DFT results

| crystal | space group | system | method | bulk modulus [GPa] | lab value |
|---|---|---|---|---|---|
| CdS₃SeZn₃ | #38 | - | Stillinger-Weber (force field) | 80 | - |
| platinum (Pt) | - | - | AM05 | 292 | bulk modulus 280 GPa (isothermal) |
| Cd₅S₄Te | #160 | - | PET-MAD-S 1.6 (machine-learned potential) | 55 | - |
| Cu3Au-type Ni₃Pt | - | in the PtCu₃ lattice | EAM (force field) | 178 | - |
| B2 RuZr | #221 | - | MACE-MPA-0 (machine-learned potential) | 191 | - |
| titanium nickelide austenite | - | - | r²SCAN | 174 | bulk modulus 140 GPa (B2) |
| Ag₂Mg₃Se₄ | #215 | - | PET-OMat-S (machine-learned potential) | 47 | - |
| cubic perovskite lead(II) titanate | - | relaxed from Pmmm | PBE+U | 172 | PbTiO3 (tetragonal perovskite, P4mm): bulk modulus 82.4 GPa (298 K, Birch-Murnaghan fit with K0' fixed at 4, high-pressure X-ray diffraction) |
| arsenic(II) sulfide (AsS) | #225 | - | MACE-MPA-0 (machine-learned potential) | 75 | AsS (P21/c): bulk modulus 10.5 GPa (single crystal, hydrostatic single-crystal X-ray diffraction to 5.4 GPa) |
| ZrCu2Ag | Fm-3m | - | GGA-PBE | 123 | - |
| Cl₆Mg₂Zn | #12 | - | PBE+D3(BJ) | 23 | - |
| SSeW | #160 | - | rev-vdW-DF2 | 55 | - |
| Cd₃S₈Zn₅ | #156 | - | SevenNet-l3i5 (machine-learned potential) | 61 | - |
| AlLa₂O₆Ru | #123 | - | SevenNet-l3i5 (machine-learned potential) | 190 | - |
| hafnium(IV) carbide (HfC) | #194 | NiAs-type before relaxation | GGA-PBEsol | 228 | HfC (Fm-3m): bulk modulus 241 GPa (298 K) |
| Ga₃In₂Sb₅ | #5 | - | SevenNet-l3i5 (machine-learned potential) | 31 | - |